First-principles data

Zn$_{6}$IrCaBa (space group #156) by PET-OMat-S (machine-learned potential) (remark: doubtful: it relaxed to a cell whose proportions differ from the given one's by over 8%) => enthalpy of formation -0.21 eV/atom
Sr$_{2}$SH$_{2}$ (space group #164), shear strain of +6.75% between the [1$\bar{1}$00] and [0001] directions by HSE06+BSE => median photon energy of the optical transitions 5.713 eV
MnBeS$_{2}$ (space group #122), pressurized to 4.5 GPa by DFT (PBEsol) => cell volume per atom 15.7 Å^3/atom
gallium sesquioxide (space group #62) by DFT (PBEsol) => calculated smallest direct gap 1.697 eV; vs experiment: Ga2O3 (β, C2/m): smallest direct gap 4.9 eV (ARPES)
ordered In$_{0.4}$Ga$_{0.6}$P (space group #44) by hybrid DFT (HSE06) => longest Ga bond length in the first coordination shell 2.409 Å
PtCoRh$_{6}$ (space group #65) by HSE03 => density of states N(E) averaged over approximately E$_{F}$ ± 0.2 eV 0.819 states/eV per atom, spin polarisation in the vicinity of the Fermi level -0.51 %, maximum site-projected spin moment 2.485 μ_B
Ni$_{3}$Co$_{2}$Si$_{10}$ (space group #71) by revTPSS => density of states N(E) averaged over approximately E$_{F}$ ± 0.4 eV 0.169 states/eV per atom
gallium bismide (space group #221) by DFT (LDA) => calculated band gap 0.00 eV
ordered Mg$_{0.25}$Cd$_{0.75}$S$_{0.75}$Se$_{0.25}$ (space group #25) by hybrid DFT (HSE06) => energy relative to the Pmmm ordering -4.749 meV atom⁻¹
Mo$_{2}$ZrS$_{8}$ (space group #12) by GFN1-xTB (tight binding) (remark: doubtful: it relaxed to a cell whose proportions differ from the given one's by over 8%) => cell volume per atom 24.3 Å^3/atom
Au$_{3}$Ge (space group #59) by AM05 => enthalpy of formation 0.03 eV/atom
Mn4N (space group Pm-3m), +1.6% uniaxial strain along [111] by hybrid DFT (HSE06) => density of states N(E) averaged over approximately E$_{F}$ ± 0.2 eV 0.515 states/eV per atom, spin polarisation in the vicinity of the Fermi level -80.99 %, maximum site-projected spin moment 4.179 μ_B; vs experiment: unstrained Mn4N (perovskite type, Pm-3m): ordered moment 3.85 μB (for Mn, Mn(e) site, antiparallel to Mn(f))
NbTaB$_{3}$ (space group #38), +1.5% [010] uniaxial strain, lateral dimensions fixed by MACE-MPA-0 (machine-learned potential) => total energy per atom referenced to zero strain 2.941 meV atom⁻¹, uniaxial stress (tension positive) 6.086 GPa
AlAgMg$_{2}$Te$_{4}$ (space group #121) by DFT (PBEsol) => hole effective mass (harmonic mean over directions) 0.378 m₀, G$_{VRH}$ 13.69 GPa, E$_{Hill}$ 37.05 GPa, C$_{11}$ 53.84 GPa, C$_{12}$ 36.65 GPa
Ga$_{2}$Cu$_{2}$Sr (space group #129) by DFT (PBEsol) => cell volume per atom 18.3 Å^3/atom
CdCs$_{2}$SbH (space group #11) by TASK => strong-absorption onset (α = 10 μm⁻¹) 2.751 eV, reflectance (589 nm) 16.72 %, real refractive index (589 nm) 2.384, imaginary part of the refractive index at 589 nm 0.000, real refractive index (193 nm) 1.308, imaginary part of the refractive index at 193 nm 1.154
RuTa$_{2}$C (space group #194), pressurized to 15 GPa by DFT (LDA) => density of states N(E) averaged over approximately E$_{F}$ ± 0.2 eV 0.531 states/eV per atom
NbCo4Ga3 (space group I4/mmm) by DFT (PBEsol) => net magnetic moment μ 0.28 Bohr magnetons per atom
ZrIr2Co (space group P4/mmm), -3.6% biaxial strain in the (100) plane by hybrid DFT (HSE06) => cell volume per atom 13.9 Å^3/atom
CuBa$_{2}$O$_{3}$ (space group #71), ε_[010] = -1.2%, uniaxial by DFT (r2SCAN) => density of states N(E) averaged over approximately E$_{F}$ ± 0.2 eV 0.116 states/eV per atom, total energy per atom referenced to zero strain 1.052 meV atom⁻¹, uniaxial stress (tension positive) -1.493 GPa
ordered InSn$_{0.5}$Ge$_{0.5}$S$_{2}$ (space group #10) by SOGGA => density of states N(E) averaged over approximately E$_{F}$ ± 0.2 eV 0.412 states/eV per atom
Zn$_{4}$Sc$_{3}$ (space group #139) by MACE-MPA-0 (machine-learned potential) => cell volume per atom 18.3 Å^3/atom
Co$_{3}$Pt (space group #44) by DFT (r2SCAN) => enthalpy of formation -0.06 eV/atom
B1 thallium monochloride, -1% (110) biaxial strain by DFT (PBEsol) => cell volume per atom 31.4 Å^3/atom; vs experiment: unstrained TlCl (Pm-3m): volume 29.68 Å³/atom (diffraction)